First-principles data

SrZnCo(PO4)2 (P-1)
functional: r2SCAN+U
average volume per atom: 11.9 A^3/atom

cubic Pt<sub>3</sub>Bi<sub>2</sub>S<sub>2</sub> (#199)
functional: DFT-PBEsol
average volume per atom: 21.3 A^3/atom
expt.: volume 21.25 Å³/atom (diffraction)

monoclinic Sc<sub>6</sub>AsSe<sub>5</sub> (#12)
functional: DFT (r2SCAN)
average volume per atom: 20.5 A^3/atom

hexagonal Mg<sub>2</sub>Ni<sub>3</sub>Zn (#194)
functional: DFT (r2SCAN)
average volume per atom: 13.4 A^3/atom